DFT results

Compound	Symmetry	System	Functional	Remark	Result	measured
Cs3Na3As2	R-3m	-	r²SCAN	-	volume 40.8 Å³ per atom	-
La$_6$P$_2$Se$_3$S	C2	-	HSEsol	-	density of states within about 0.4 eV of the Fermi level 0.360 states/eV per atom	-
Ba$_2$CdH$_6$	Fm$\bar{3}$m	-	evGW0@r2SCAN	-	calculated band gap 3.29 eV	-
TaW$_5$Nb$_2$	I4/mmm	at the lattice parameters of TaW$_5$Mo$_2$	PBEsol	-	resistivity from phonons at 300 K (in the basal plane) 3.381 μΩ cm; resistivity from phonons at 300 K (along c) 3.413 μΩ cm; electron-phonon coupling constant λ 0.199; electrons' mean free path at 300 K 24.18 nm	-
barium fluorogermanate	R$\bar{3}$m	-	HSE06	-	volume 14.1 Å³ per atom	volume = 13.63 Å³/atom (diffraction)
RuAg$_3$	P$\bar{6}$m2	at the lattice parameters of RuRh$_3$	WC	doubtful	net moment 0.11 μB per atom	-
KPtO$_6$I	P312	(11$\bar{2}$0) in-plane biaxial strain of -0.75%	LDA	-	energy relative to the unstrained cell 0.473 meV/atom; mean in-plane stress, positive in tension -0.692 GPa	-
brownmillerite Ca$_2$Co$_2$O$_5$	Ima2	-	HSE06	not the ground state	density of states within about 0.4 eV of the Fermi level 0.057 states/eV per atom; spin polarisation near the Fermi level 97.61 %; largest spin moment on one atom 2.966 μB	-